GaAlIn4Se3S3 (space group Cm, monoclinic) (+2% biaxial strain in the (001) plane, other dimensions held) was studied in PBE+D3(BJ), where its calculated smallest direct gap equals 1.304 eV.
Within PBE, BiNi2Y2Sb (space group R3m, rhombohedral) (+3% biaxial strain in the (0001) plane) (remark: doubtful: the gap is so narrow that the bands may be crossed or inverted) is found to have a calculated smallest direct gap of 0.849 eV.
thallium chloride (TlCl) (space group Fm-3m, cubic) (+2.25% shear strain between [110] and [001]) was studied in HSE06@PBE, where its calculated smallest direct gap equals 3.230 eV. Experimentally, unstrained TlCl (CsCl structure, Pm-3m) has a smallest direct gap of 3.41 eV (4.2 K, X6+ to X6-).
Within GW (G0W0@PBE), sodium niobate (NaNbO3) (space group Amm2, orthorhombic) is found to have a calculated smallest direct gap of 4.369 eV. Experiment gives NaNbO3 (Pbcm) a smallest direct gap of 4.45 eV (295 K, spectroscopic ellipsometry).
HfZrO4 (space group Pc) (+1.6% biaxial strain in the (001) plane) was studied in HSE06@PBE, where its calculated smallest direct gap equals 6.098 eV.
Within PBE0@PBE, α-silicon nitride (space group P31c, trigonal) (+2.4% uniaxial strain along [11-20], other dimensions held) is found to have a calculated smallest direct gap of 6.610 eV. In the lab, unstrained Si3N4 (P31c) shows an optical gap of 5.6 eV (powder, diffuse reflectance edge).
Sc2O2Te (space group I4/mmm, tetragonal) (-2% uniaxial strain along [001]) was studied in PW91, where its calculated smallest direct gap equals 1.705 eV.
Within r²SCAN, RbLaSn2O6 (space group I-42m) is found to have a calculated smallest direct gap of 2.224 eV.